compound; space group; case; functional; remark; result; experimental value
Y₂GaSn₂As; Amm2; -2.4% uniaxial strain along [100], other dimensions held; DFT-PBE; doubtful; strain energy 5.631 meV per atom; -
Ni2Fe2N; P4/mmm; -; DFT-PBEsol; -; "N(E) within ~0.2 eV of EF 0.982 states/eV per atom; degree of spin polarisation around EF -57.38 %; largest local magnetic moment (spin contribution) 2.137 μB"; -
antiperovskite Y₃TlC; Pm3̄m; -; SCAN; -; formation enthalpy -0.75 eV per atom; -
ordered CuGa₀.₅Al₀.₅O₂; P2/m; -; GW (G0W0@PBE); -; calculated band gap 2.40 eV; CuGa0.5Al0.5O2 (alloy, R-3m): band gap = 2.84 eV (optical absorption)
ordered Zr₀.₅Ti₀.₅Si₀.₅Ge₀.₅; Pmm2; -; DFT-r2SCAN; -; formation enthalpy -0.52 eV per atom; -
ordered FeS₀.₅Te₀.₅; -; two-dimensional crystal; PBE+U; doubtful: a missing or small moment may come from starting with too little spin, or none; N(E) within ~0.2 eV of EF 0.729 states/eV per atom; -
ordered Hf₀.₅Ti₀.₅O₂; P2₁/c; -; PET-MAD-S 1.6 (machine-learned potential); -; lowest zone-centre optic mode frequency (negative when imaginary) -150.2 cm^-1; -
ScInGa2O6; Cm; +2% biaxial strain in the (001) plane; DFT-PBE; doubtful; harmonic average of the effective mass of holes over crystal directions 4.342 m₀; -
AuNiB; Pmn2₁; -; DFT-PBE; -; formation enthalpy 0.18 eV per atom; -
SrSnO3; Imma; -; SevenNet-0 (machine-learned potential); -; atomic volume 13.8 Å³ per atom; SrSnO3 (Pnma): volume = 13.07 Å³/atom (diffraction)
ScIn7N8; C2/m; -2% uniaxial strain along [001]; DFT-PBE; -; "distance from N to its farthest first-shell neighbor 2.379 Å; average lateral strain 0.517 %"; -
MgZnSe2; P63mc; +3.6% biaxial strain in the (0001) plane; PBE0@PBE; -; calculated band gap 3.06 eV; -